Simulation summary

Compound & Symmetry & Case & observed & Functional & Remark & Result \\
\hline
BeAl2O4 & P21/m & - & BeAl2O4 (Pnma): shear modulus 160 GPa (single crystal, aggregate average of measured single-crystal elastic constants), Young's modulus 446 GPa, Poisson's ratio 0.3; BeAl2O4 (olivine, Pnma): longitudinal speed of sound 11.011 km/s (298 K, Hill average from single-crystal constants, ultrasonic pulse) & PBE & - & harmonic mean of the directional hole effective masses 2.366 m₀; Voigt–Reuss–Hill shear modulus 65.75 GPa; isotropic Young's modulus in the Voigt–Reuss–Hill (VRH) scheme 173.0 GPa; max. Γ phonon freq. (computed cell) 890.4 cm⁻¹; isotropic Poisson ratio (VRH) 0.316; isotropic aggregate V$_{P}$ 9.260 km s⁻¹ \\
CdZn$_{2}$Te$_{3}$ & P3m1, no. 156 & substitutional Au on the Zn site (Au$_{Zn}$) (site 1 of 2), substituted fraction x = 1/8 & - & r2SCAN & - & lattice parameter a 4.411 Å; unit-cell parameter c 10.96 Å; average distance from the dopant site to its 4 nearest neighbors 2.724 Å; relative change in volume per atom 0.186 % \\
PbF$_{2}$ & Fm$\bar{3}$m, no. 225 & - & formation enthalpy -675.99 kJ/mol (β, 298.15 K) & PBE & - & formation energy per atom -2.36 eV atom⁻¹ \\
ordered Sc$_{0.6}$Al$_{0.4}$N & I4/mmm, no. 139 & (110) surface, 4.3-Å-thick slab & - & optB88-vdW & - & EA 2.28 eV \\
VOCl & Pmmn & - & ordered moment 1.48 μB (orthorhombic, for V, 4 K) & r2SCAN & - & largest local spin magnetic moment μ$_{spin}$ 1.859 μ_B \\
HfFeGe & P-62m & (10-10) surface, 5.6 Å film & - & LDA & doubtful & total magnetic moment per atom 0.36 Bohr magnetons per atom \\
Nb2AsP & Imm2 & (010) surface, 5.1 Å film & - & revPBE & doubtful: it includes the strain energy of another functional's geometry & surface energy γ 2.31 J m⁻² \\
LaCoSi & P4/nmm, no. 129 & - & - & r2SCAN & - & near-Fermi-level density of states (DOS, window half-width ≈ 0.4 eV) 0.507 states/eV per atom; spin polarisation in the vicinity of the Fermi level 28.17 %; largest local spin magnetic moment μ$_{spin}$ 0.541 μ_B \\
Ga3Al4P7 & R3m & - & - & r2SCAN & - & theoretical widest gap in the density of states around E$_{F}$ 1.871 eV; theoretical electronic gap between occupied and empty levels 1.871 eV \\
InGa$_{2}$Sb$_{3}$ & Cm, no. 8 & (010) surface, 20.2-Å-thick slab & - & PBE & - & theoretical energy gap 0.24 eV \\
ordered AlAs$_{0.75}$P$_{0.25}$ & P$\bar{4}$3m, no. 215 & - & - & r2SCAN & - & atomic volume 22.2 Å³/atom \\
SrCdF$_{4}$ & P4/mmm, no. 123 & - & - & PBEsol & doubtful & harmonic mean of the directional hole effective masses 1.935 m₀ \\